Calculated properties

According to SOGGA, AgAu3O4 [P-1, #2] (43% unlike-species pairs, P-1 ordering) (remark: doubtful: it includes the strain energy of another functional's geometry) has an E − E(P-1 order, 46% unlike pairs) of -1.764 meV per atom.
At the DFT-PBEsol level, Ta4Co3Ir3Al6 [C2] shows a volume per atom of 14.3 Å^3/atom.
According to DFT-PBEsol, VMoB3 [Amm2, #38] (39% unlike-species pairs, Amm2 ordering) has a calculated E_gap of 0.00 eV.
At the DFT-r2SCAN level, SrCa2MoN4 [Pmn21] (at 4 GPa) shows a volume per atom of 14.8 Å^3/atom.
According to TM, Zr4TiTaN6 [Amm2, #38] (remark: doubtful: it includes the strain energy of another functional's geometry) has a formation energy per atom of -1.69 eV atom⁻¹.
According to DFT-r2SCAN, LaNi2AsN [Cmcm, #63] has an a of 3.700 Å, a lattice parameter b of 11.38 Å, a lattice parameter c of 6.918 Å, a mass density of 7.870 g/cm3, a mean nearest-neighbour distance of 2.164 Å and a shortest Ni nearest-neighbour distance of 1.955 Å. In experiments on it, a = 3.716, b = 11.415, c = 6.979 Å (300 K, powder X-ray diffraction, on the paper's own axes).
At the DFT-PBEsol level, LaScAg2Cd2As4 [P3m1, #156] (remark: doubtful) shows a m_e* of 0.09 m₀.
According to optPBE-vdW, TiIrCoPt [F-43m, #216] has a formation energy per atom of -0.28 eV atom⁻¹.
At the GFN1-xTB (tight binding) level, Nb2Se3 [P21/m] (+3.6% biaxial strain in the (100) plane, other dimensions held) shows a calculated E_gap of 0.00 eV. Measurements on unstrained Nb2Se3 (P21/m) find a band gap of 0 eV (a metal, no gap).
According to MACE-MPA-0 (machine-learned potential), Pb5CdSe3Te3 [P3m1, #156] has a lowest optical phonon frequency at Γ (imaginary shown as negative) of 23.70 cm⁻¹.
According to GAM, Y4GeBiSe2 [Imma, #74] (46% unlike-species pairs, Imma ordering) (remark: doubtful: it includes the strain energy of another functional's geometry) has a formation energy per atom of -0.78 eV atom⁻¹.
According to DFT-PBEsol, Ta2Co3Al3 [P4mm, #99] has an electronic DOS in a window of about ±0.2 eV centered on the Fermi energy of 0.672 states/eV per atom.
At the DFT-PBEsol level, La4IrO7 [C2/m, #12] (uniaxial [010] strain of -4.5%) shows a volume per atom of 14.9 Å^3/atom.
At the DFT-PBEsol level, Fe6PbSi [R-3m] shows an electronic DOS in a window of about ±0.2 eV centered on the Fermi energy of 0.807 states/eV per atom, a DOS spin polarization near E_F of -14.03 %, a largest atomic spin magnetic moment of 2.457 Bohr magnetons, a MAE (positive for easy axis) of 0.010 meV per atom, a MAE per unit volume (positive for easy-axis anisotropy) of 0.128 MJ/m³ and a M_orb for the most magnetic atomic species of 0.041 Bohr magnetons.
At the DFT-r2SCAN level, RhAgF6 [R-3, #148] shows a magnetic moment of 0.25 μB per atom.
At the HSE06+D3 level, W3Se3S2Te [Cm, #8] shows a volume per atom of 20.2 Å^3/atom.
At the PET-OMat-S (machine-learned potential) level, Zr4CrMn3 [P4/mmm, #123] shows a bulk modulus of 122 GPa.
At the SevenNet-l3i5 (machine-learned potential) level, PtAu15 [P-6m2, #187] shows a Voigt–Reuss–Hill shear modulus of 19.37 GPa, an aggregate Young's modulus Y (VRH) of 55.65 GPa, an elastic stiffness coefficient c11 of 183.2 GPa, an elastic stiffness coefficient c12 of 138.5 GPa, an elastic stiffness coefficient c13 of 129.9 GPa and an elastic stiffness coefficient c33 of 161.0 GPa.
At the DFT-PBEsol level, SbTeSe3 [P21/m] (at 3 GPa) (remark: doubtful: the cell's symmetry or starting geometry may have kept it from a lower structure) shows a volume per atom of 25.9 Å^3/atom.
According to DFT-r2SCAN, Ag2HfS2Se [C2/m] (+2% uniaxial strain along [010], other dimensions held) (remark: doubtful) has a m_e* of 0.53 m₀.
According to DFT-r2SCAN, U2Fe2Ga [P4/mbm, #127] (remark: doubtful: it includes the strain energy of another functional's geometry) has a formation energy per atom of 0.02 eV atom⁻¹.
At the rVV10 level, C14H18Ag2Cl4N2 [C2/m] (+3% biaxial strain in the (001) plane) shows an E(ε) − E(0) of 1.702 meV per atom and a mean in-plane stress (negative in compression) of 0.729 GPa.
At the r2SCAN+D3(BJ) level, C7H4Br2O [P2_1/m, #11] shows a m_e* of 6.14 m₀.
At the rVV10 level, C22H18O2 [P-1] (remark: without LO-TO splitting) shows a highest optical phonon frequency at Γ of 3139 cm⁻¹.
At the r2SCAN+rVV10 level, ScV2B6 [P6/mmm, #191] shows an electronic DOS in a window of about ±0.4 eV centered on the Fermi energy of 0.287 states/eV per atom.
At the MACE-MPA-0 (machine-learned potential) level, BaCaSn2O6 [P4/mmm, #123] shows a bulk modulus of 142 GPa.
At the PET-OMat-S (machine-learned potential) level, RuRh4Si5 [Cmmm] shows a volume per atom of 13.1 Å^3/atom.
At the MN15 level, Cr2S3Se [P3m1, #156] shows a calculated E_gap of 2.08 eV.
At the DFT-PBEsol level, Hf2Pt2Co2ZnGa [P-4m2, #115] (uniaxial [110] strain of +2.25%) shows an electronic DOS in a window of about ±0.2 eV centered on the Fermi energy of 0.581 states/eV per atom, a DOS spin polarization near E_F of -7.58 %, a largest atomic spin magnetic moment of 0.852 Bohr magnetons, an E(ε) − E(0) of -2.423 meV per atom and a uniaxial stress σ (positive in tension) of -1.867 GPa.
At the AM05 level, BaPb2Te3 [P-3m1, #164] ((0001) biaxial strain, ε = +0.5%) shows a calculated E_gap of 1.23 eV.
At the RS-DDH level, TeF6 (tellurium hexafluoride) [Im-3m, #229] (under 6 GPa) shows a calculated E_gap of 10.73 eV.
According to DFT-HSE06, Li2BeSiTe4 [C2, #5] has a calculated E_gap of 2.12 eV.